r2SCANh predicts that monoclinic tungsten(V) oxytribromide in C2 has a formation energy of -1.1 eV/atom. In experiments on WOBr3 (phase not stated), the formation enthalpy is -527 kJ/mol (single crystal).

r2SCAN gives orthorhombic Mg2GeSe4 in Pnma a formation energy of -1.0 eV/atom.

r2SCAN gives rhombohedral PrPdCdZn3 in R3m a formation energy of -0.4 eV/atom.

r2SCAN predicts that rhombohedral Li3In3W2O12 in R3 has a formation energy of -2.1 eV/atom.

HSE06 predicts that rhombohedral SrCdHfSnO6 in R3 has a formation energy of -2.4 eV/atom.

r2SCANh gives trigonal Nb2Al in P-3m1 a formation energy of -0.2 eV/atom.

r2SCAN+rVV10 gives Rb2PtS2 in Immm a formation energy of -1.1 eV/atom.

r2SCAN+rVV10 predicts that CsLiZnSe2 in I-4m2 has a formation energy of -1.3 eV/atom.

PBEsol predicts that hexagonal BaYTe2 in P63/mmc has a formation energy of -1.6 eV/atom.

r2SCAN predicts that monoclinic GaAsP2O8 in C2 has a formation energy of -2.1 eV/atom.

HSE06 gives tetragonal SrHfN2 in P4/nmm a formation energy of -1.4 eV/atom.

r2SCAN gives orthorhombic LuAu3 in Pmmn a formation energy of -0.7 eV/atom.

rev-vdW-DF2 predicts that trigonal AlSbI in P-3m1 has a formation energy of -0.3 eV/atom.

r2SCAN predicts that SrS4O13 in P1 has a formation energy of -1.6 eV/atom.

r2SCAN+rVV10 predicts that monoclinic Cs2Ti3O7 in C2/c has a formation energy of -3.0 eV/atom.

PBE gives tetragonal NbNi4 in I4/m a formation energy of -0.2 eV/atom.

r2SCAN+rVV10 predicts that trigonal Ca3HgO4 in P-3m1 has a formation energy of -2.6 eV/atom.

r2SCAN+rVV10 gives K2GeO3 in Cmc21 a formation energy of -2.0 eV/atom.

r2SCAN gives BiTe2 in P4/nmm (no spin) a formation energy of 0.0 eV/atom.

r2SCAN gives tetragonal sodium rhenate(VII) in I41/amd a formation energy of -2.0 eV/atom. Experiment gives NaReO4 (I41/a) a formation enthalpy of -1057 kJ/mol, or -1.826 eV/atom (evaluated thermochemical data).

r2SCAN predicts that orthorhombic Li2RuZn in Pmmm has a formation energy of 0.0 eV/atom.

r2SCAN+rVV10 gives monoclinic La2SnS4 in Cc a formation energy of -1.9 eV/atom.

r2SCAN predicts that rhombohedral CaYAs2 in R-3m has a formation energy of -1.4 eV/atom.

r2SCAN gives RbNH2SO3 in Cm a formation energy of -1.2 eV/atom.

r2SCAN+rVV10 gives orthorhombic cesium trichlorostannate in Cmcm a formation energy of -1.7 eV/atom.

r2SCAN predicts that orthorhombic LiRhAs in Pnma has a formation energy of -0.7 eV/atom.

PBEsol predicts that cubic Rh3InN in Pm-3m has a formation energy of -0.1 eV/atom.

r2SCAN predicts that BaGaSbO in Pmn21 has a formation energy of -1.7 eV/atom.

r2SCAN predicts that tetragonal rubidium tetrahydroborate in P42/nmc has a formation energy of -0.5 eV/atom. Experimentally, RbBH4 (Fm-3m) has a formation enthalpy of -246 kJ/mol (298 K).

PBEsol predicts that cubic Lu2NiRu in Fm-3m has a formation energy of -0.4 eV/atom.

vdW-DF-cx predicts that orthorhombic thallous fluoride in Pbcm has a formation energy of -1.7 eV/atom. Experiment gives it a formation enthalpy of -325 kJ/mol, or -1.68 eV/atom (298 K).

r2SCAN predicts that NaLi(BF4)2 in Pmma has a formation energy of -3.2 eV/atom.